Simulation summary

- monoclinic C₃FBrTe₃ in P2₁/c, at 4 GPa: BEEF-vdW volume 21.6 Å³ per atom
- orthorhombic La₃Cu in Pnma: r2SCAN meta-GGA volume 31.5 Å³ per atom
- HfTiW2C3 in Cm: mBEEF volume 11.7 Å³ per atom
- monoclinic SrMgNiPdSi₂ in P2/m: GGA-PBEsol volume 18.1 Å³ per atom
- monoclinic Pb₂HgO₂Cl₂ in C2/m, ε_biax = +2.4% in the (010) plane: rev-vdW-DF2 volume 22.5 Å³ per atom
- triclinic InSb₂Se in P-1: r2SCAN meta-GGA volume 34.7 Å³ per atom
- trigonal Ti₃AsO₂ in P-3m1: r2SCAN meta-GGA volume 11.9 Å³ per atom
- orthorhombic Ta₅CoRu₅Pt in Imm2: GGA-PBEsol volume 15.0 Å³ per atom
- trigonal beryllium silicon nitride (BeSiN₂) in P3m1: GGA-PBEsol volume 8.4 Å³ per atom [experiment: BeSiN2 (Pna21): volume 8.36 Å³/atom (diffraction)]
- β-CeZnPO, ε_biax = -0.75% in the (10-10) plane: GGA-PBEsol volume 16.8 Å³ per atom
- tetragonal Y₅AgIn₄ in P4/mmm: GGA-PBEsol volume 24.8 Å³ per atom
- Zn2Ge3O8 in C2/m: MACE-MPA-0 (machine-learned potential) volume 10.9 Å³ per atom [experiment: Zn2Ge3O8 (P4332): volume 10.65 Å³/atom (diffraction)]